{"formula": "monoclinic Cr1 Te5", "sg": "P2/m", "xc": "r2SCAN", "volume [Å3/atom]": 30.1}
{"formula": "Cs2S2O6", "sg": "P63mc", "experiment": "volume = 20.19 Å³/atom (diffraction)", "xc": "r2SCAN", "volume [Å3/atom]": 20.3}
{"formula": "tetragonal Ag8 Ga8 Hg1 Mg15 Te32", "sg": "I-4", "xc": "HSEsol", "volume [Å3/atom]": 31.4}
{"formula": "ZnAl2GeN4", "sg": "Pmn21", "xc": "r²SCAN+rVV10", "volume [Å3/atom]": 10.8}
{"formula": "κ-Zr9Mo4Fe", "xc": "r2SCAN", "volume [Å3/atom]": 20.1}
{"formula": "orthorhombic Ir1 O1 Sc3", "sg": "Cmcm", "xc": "r²SCAN+rVV10", "volume [Å3/atom]": 15.9}
{"formula": "rhombohedral C2 Zr3", "sg": "R-3m", "xc": "OFR2", "volume [Å3/atom]": 15.6}
{"formula": "La7Ag8IrO16", "sg": "R-3m", "xc": "B3LYP", "volume [Å3/atom]": 19.2}
{"formula": "orthorhombic As24 Cd11 Fe1", "sg": "C222", "xc": "r²SCAN+rVV10", "volume [Å3/atom]": 24.5}
{"formula": "rhombohedral Al1 Cd1 Sb1 Te1", "sg": "R3m", "xc": "HSE06+D3", "volume [Å3/atom]": 30.5}
{"formula": "monoclinic Ca1 O4 Y1", "sg": "Cm", "xc": "r²SCAN+rVV10", "volume [Å3/atom]": 13.7}
{"formula": "ZrTa2Al4", "sg": "I4/mmm", "xc": "r2SCAN", "volume [Å3/atom]": 17.4}